DFT results

r2SCAN run on CsCl-type RuSi, lead dopant on a ruthenium site (PbRu), 12.5% Pb-doped finished: length of lattice vector a = 2.993 Å, average distance from the dopant site to its 8 nearest neighbors = 2.721 Å, ΔV_atom/V_atom = 8.530 %
r2SCAN run on WPt2 (space group Immm) finished: length of lattice vector a = 2.776 Å, unit-cell parameter b = 3.951 Å, c-axis length = 8.301 Å
PBEsol run on Pt2Si (space group P31m) finished: length of lattice vector a = 6.479 Å, c-axis length = 3.558 Å
PBEsol run on Mg-La-Ir-Pd compound Mg₃La₃IrPd₂ (space group P6̄2m) finished: length of lattice vector a = 7.483 Å, c-axis length = 4.230 Å, ρ_calc = 7.243 g cm⁻³, mean nearest-neighbor separation = 2.886 Å, min. internuclear distance = 2.752 Å
HSE06 run on trirutile Ta₂ZnO₆, carbon dopant on an oxygen site (CO) (site 1 of 2), 8.33% C-doped finished: length of lattice vector a = 4.772 Å, c-axis length = 9.288 Å, average distance from the dopant site to its 3 nearest neighbors = 2.154 Å, ΔV_atom/V_atom = 2.272 %
r2SCAN run on Ga3AlNP3 (space group P3m1), In substituting for Ga (next to 1 N), 1 in 12 finished: length of lattice vector a = 3.723 Å, c-axis length = 12.24 Å, mean separation between the doped site and its nearest neighbour (NN) = 2.159 Å, ΔV_atom/V_atom = 1.756 %
r²SCAN+D3(BJ) run on ordered WS₁.₅Se₀.₅ (space group R3m) finished: length of lattice vector a = 3.202 Å, c-axis length = 37.67 Å, ρ_calc = 8.084 g cm⁻³, mean nearest-neighbor separation = 2.427 Å, average distance between Se and its 3 nearest neighbours = 2.519 Å
r2SCAN run on Cu₈Mg₄Si₄S₄SbTe₁₁ (space group Cm) finished: length of lattice vector a = 13.96 Å, unit-cell parameter b = 16.86 Å, c-axis length = 8.427 Å
r2SCAN run on RbMoPO5Cl (space group P4/nmm) finished: length of lattice vector a = 6.481 Å, c-axis length = 7.514 Å, ρ_calc = 3.449 g cm⁻³, mean nearest-neighbor separation = 1.853 Å, min. internuclear distance = 1.534 Å [observed: a = 6.459, c = 7.459 Å (tetragonal, 293 K, single crystal XRD)]
r2SCAN run on 21R-SiC (space group R3m), Mn substituting for Si (site 1 of 7), 3.57% Mn finished: length of lattice vector a = 3.082 Å, c-axis length = 53.00 Å, average distance from the dopant site to its 4 nearest neighbors = 1.962 Å, ΔV_atom/V_atom = 0.480 %
PBEsol run on Ti-Co-Pd compound Ti₅Co₄Pd (space group P4/mmm), zinc dopant on a cobalt site (ZnCo) (13-fold site), substitution level 1/16 finished: length of lattice vector a = 2.925 Å, c-axis length = 15.55 Å, average distance from the dopant site to its 13 nearest neighbors = 2.743 Å, ΔV_atom/V_atom = 0.762 %
r2SCAN run on sodium thallium indium sulfide (Na₂TlInS₄) (space group P2/m), selenium dopant on a sulfur site (SeS) (next to 2 In, 3 Na and 1 Tl), substitution level 1/16 finished: length of lattice vector a = 6.729 Å, unit-cell parameter b = 3.882 Å, c-axis length = 7.045 Å, average distance from the dopant site to its 6 nearest neighbors = 2.856 Å, ΔV_atom/V_atom = 0.904 %
HSE06 run on CrPO₅ (space group Cc), tungsten dopant on a chromium site (WCr), substitution level 1/4 finished: length of lattice vector a = 7.196 Å, unit-cell parameter b = 7.100 Å, c-axis length = 7.259 Å, mean separation between the doped site and its nearest neighbour (NN) = 1.690 Å, ΔV_atom/V_atom = -1.628 %
HSE06+D3 run on SeO2 (space group Pmc21), P substituting for Se (site 2 of 2), 1 in 8 finished: length of lattice vector a = 5.049 Å, unit-cell parameter b = 4.526 Å, c-axis length = 7.753 Å, average distance from the dopant site to its 3 nearest neighbors = 1.552 Å, ΔV_atom/V_atom = -0.428 %
HSE06 run on InGa3AlP5 (space group Imm2), As substituting for P (site 3 of 5), 4% As finished: length of lattice vector a = 3.927 Å, unit-cell parameter b = 3.926 Å, c-axis length = 27.91 Å, average distance from the dopant site to its 4 nearest neighbors = 2.510 Å, ΔV_atom/V_atom = 0.417 %
r2SCAN run on Ga₄In₃AsSb₆ (space group Cm) finished: length of lattice vector a = 7.660 Å, unit-cell parameter b = 4.418 Å, c-axis length = 25.51 Å